DFT results

crystal & symmetry & experiment & theory & remark & result \\
\hline
film of Fd-3m Si(100) on P4/nmm AcOBr(001) & - & - & r²SCAN+rVV10 & - & ideal work of separation 0.434 J m⁻²; shortest film–substrate distance 2.64 Å; interface dipole 0.499 eV \\
I-42m V3S(110) contact to Imm2 SrSi6N8(100) & - & - & r²SCAN+rVV10 with HSE06 band edges & this method failed a lab check: a barrier's change between two metals on one substrate & n-type Schottky barrier 1.71 eV; p-type Schottky barrier 2.73 eV \\
film of Pmn21 TaIrTe4(001) on P6/mmm LaGa2(10-11) & - & - & r²SCAN+rVV10 & - & ideal work of separation 0.783 J m⁻²; shortest film–substrate distance 2.85 Å; work function of TaIrTe4 minus that of LaGa2 0.926 eV \\
sodium cadmium aluminum fluoride (NaCdAlF6) & Pnma, #62 & volume 12.52 Å³/atom (diffraction) & r2SCAN & - & volume 12.5 Å³/atom \\
film of P6/mmm TaB2(10-11) on P21/c As2S3(010) & - & - & r²SCAN+rVV10 & - & shortest film–substrate distance 1.84 Å; interface dipole -0.443 eV \\
I4/mcm RbN3(100) grown on P-3m1 CaMg2As2(0001) & - & - & r²SCAN+rVV10 with HSE06 band edges & - & band offset VBM(RbN3) − VBM(CaMg2As2) -3.23 eV; band offset CBM(RbN3) − CBM(CaMg2As2) 0.491 eV \\
I-42d AgGaTe2(103) grown on P63/mmc MoSe2(0001) & - & - & r²SCAN+rVV10 with HSE06 band edges & - & band offset VBM(AgGaTe2) − VBM(MoSe2) 0.294 eV; band offset CBM(AgGaTe2) − CBM(MoSe2) -0.0483 eV \\
F-43m BP(110) on P21/c La2SiO5(010) & - & - & r²SCAN+rVV10 & - & ideal work of separation 0.687 J m⁻²; shortest film–substrate distance 1.41 Å; interface dipole 1.49 eV \\